First-principles data

crystal & symmetry & observed & method & average volume per atom [Å³/atom] \\
\hline
Na3Sn2GeP3 & Cm & - & r2SCAN+rVV10 & 24.3 \\
LiZn8InSe7S3 & P2/m & - & r2SCAN+rVV10 & 22.2 \\
Ni20Pt9 & P-3 & - & r²SCAN & 12.1 \\
AgIr(SO4)2 & C2/m & - & HSE & 13.1 \\
CaBe2Sb2 & P-3m1 & - & r2SCAN+rVV10 & 21.9 \\
BaHoCuTe3 & Cmcm & - & HSE & 31.2 \\
Re16C5N3 & P-6m2 & - & r²SCAN & 11.5 \\
AgNiO2 & P21/m & AgNiO2 (R-3m): volume = 11.45 Å³/atom (diffraction) & r²SCAN & 11.6 \\
Sr4CaSi3 & I4/mcm & - & r²SCAN & 31.4 \\
MgNi5P2 & Immm & - & r²SCAN & 12.1 \\
Pd3B & C2/m & Pd3B (Pnma): volume = 12.49 Å³/atom (diffraction) & r²SCAN & 13.3 \\
Sc7HfV7O28(CO4) & Cm & - & r²SCAN & 11.4 \\
Ca2NiRu2 & R-3m & - & GGA-PBEsol & 25.1 \\
CsTcO2F4 & Cm & - & r2SCAN+rVV10 & 17.3 \\
W17Re12 & I-43m & - & r²SCAN & 15.7 \\
Li2PdZn & F-43m & - & r²SCAN & 13.8 \\
Tm2InTe & Cmcm & - & r2SCAN+rVV10 & 27.0 \\
SnSiO2F4 & P-1 & - & r2SCAN+rVV10 & 10.8 \\
Hf3TiO2(AsO4)4 & Cm & - & r²SCAN & 13.6 \\
Ge2TeSe & R3m & - & r²SCAN & 27.4 \\
CdZnSi2P4 & Pc & - & r²SCAN & 20.1 \\
Ba4La2Fe3GaO12F2 & P4mm & - & r2SCAN+U & 14.4 \\
Y2Mo2O7 & I41/a & Y2Mo2O7 (Fd-3m): volume = 12.17 Å³/atom (diffraction) & r2SCAN+U & 12.4 \\
Ti3Nb2Au3C4 & P63/mmc & - & GGA-PBEsol & 12.7 \\
LiAgSiS3 & C2221 & - & r2SCAN+rVV10 & 20.2 \\
TlBaPtTaO6 & F-43m & - & r²SCAN & 13.1 \\
NaSr4SnSe4 & I-4 & - & r²SCAN & 30.9 \\
NASICON-type NaTi2(PO4)3 & - & - & r²SCAN & 12.7 \\
NaBa4SiS4 & C2 & - & r²SCAN & 31.7 \\
Hg2AsCl & Pmma & - & r2SCAN+rVV10 & 27.7 \\
CuGaSiTe4 & I-4 & - & r2SCAN+rVV10 & 28.9 \\
CsSrHf6N9 & P312 & - & r²SCAN & 14.9 \\